Computed values

PET-OMAD-S (machine-learned potential) predicts that ordered CdS0.4Te0.6 (space group R-3m, No. 166) has a formation energy of -0.33 eV/atom. r2SCAN predicts that Zr2Nb2Ge3 (space group C2/m, No. 12) (+1.5% biaxial strain in the (001) plane) has a density of states within about 0.2 eV of the Fermi level of 0.412 states/eV per atom, an energy relative to the unstrained cell of 5.926 meV/atom and a mean in-plane stress, positive in tension of 3.345 GPa. v2-sregTM gives Mo2IrCo2Pt3 (space group Pmm2, No. 25) a density of states within about 0.2 eV of the Fermi level of 0.727 states/eV per atom, a spin polarisation near the Fermi level of 12.34 % and a largest spin moment on one atom of 1.931 μB. r2SCAN+D3(BJ) predicts that C10H12Br2CuN4O2 (space group P-1, No. 2) (at 4 GPa) has a lattice constant b of 7.019 Å, a lattice constant c of 11.20 Å, a density of 2.660 g/cm³, a mean distance to the nearest neighbour of 1.258 Å and a change in volume of -15.27 %. As measured, C10H12Br2CuN4O2 (P-1) has a = 3.926, b = 7.471, c = 11.568 Å (single crystal, 123 K, single-crystal X-ray diffraction, on the paper's own axes). SevenNet-l3i5 (machine-learned potential) predicts that Ba6SnO8 (space group Fm-3m, No. 225) has a volume of 21.7 Å³/atom. PBEsol predicts that Ti3NbCN2 (space group Imm2, No. 44) (on the lattice of Hf3NbCN2) has a calculated band gap of 0.00 eV. TASK predicts that orthorhombic magnesium silicon nitride (+1.6% uniaxial strain along [001], other dimensions held) has a mean electron effective mass of 0.37 m_e. r2SCAN predicts that TiPd4Ge3 (space group I4/mmm, No. 139) has a density of states within about 0.2 eV of the Fermi level of 0.364 states/eV per atom, a shear modulus (Hill average) of 17.22 GPa, a Young's modulus (Hill average) of 49.71 GPa, an elastic constant C11 of 200.1 GPa, an elastic constant C12 of 121.5 GPa and an elastic constant C13 of 130.2 GPa. PBEsol+DMFT gives CrGa (space group P213, No. 198) (remark: not the ground state) a largest lasting moment of a d shell in the paramagnet of 1.590 μB, a largest instantaneous moment of a d shell of 2.597 μB and a mass enhancement of the quasiparticles of 2.993. HSE06+BSE predicts that Rb2MgCdF6 (space group Fm-3m, No. 225) (+2% biaxial strain in the (001) plane) has a binding energy of the lowest direct exciton of 1.667 eV, an energy of the lowest bright exciton of 5.782 eV and a refractive index at 589 nm with excitons of 1.551. PBEsol predicts that gallium sesquisulfide (space group I41md, No. 109) (-2% uniaxial strain along [001]) has a volume of 24.0 Å³/atom. In the lab, unstrained Ga2S3 (Cc) shows a volume of 21.34 Å³/atom (294 K, diffraction). PET-OMAD-S (machine-learned potential) predicts that orthorhombic LaTiO3 (space group Pnma) (+1.6% uniaxial strain along [001]) has a volume of 12.3 Å³/atom. Measurements on unstrained LaTiO3 (Pnma) find a volume of 12.52 Å³/atom (diffraction). LDA gives YCuZnAl2 (space group I4mm, No. 107) a density of states within about 0.2 eV of the Fermi level of 0.400 states/eV per atom. r2SCAN gives SrFeCr2O8 (space group P-3m1, No. 164) (+2% uniaxial strain along [11-20], other dimensions held) a density of states within about 0.4 eV of the Fermi level of 0.248 states/eV per atom, a spin polarisation near the Fermi level of -99.46 %, a largest spin moment on one atom of 3.790 μB, an energy relative to the unstrained cell of 2.444 meV/atom and a uniaxial stress, positive in tension of 2.716 GPa. Stillinger-Weber (force field) gives Cd5ZnS5Te (space group P3m1) a shear modulus (Hill average) of 35.86 GPa, a Young's modulus (Hill average) of 91.32 GPa, an elastic constant C11 of 121.2 GPa, an elastic constant C12 of 44.74 GPa, an elastic constant C13 of 39.02 GPa and an elastic constant C33 of 116.9 GPa. HSE06 gives MnFeCo3PtNi2 (space group P2/m) (+1.2% biaxial strain in the (001) plane) a density of states within about 0.2 eV of the Fermi level of 0.321 states/eV per atom, a spin polarisation near the Fermi level of -37.33 % and a largest spin moment on one atom of 3.881 μB.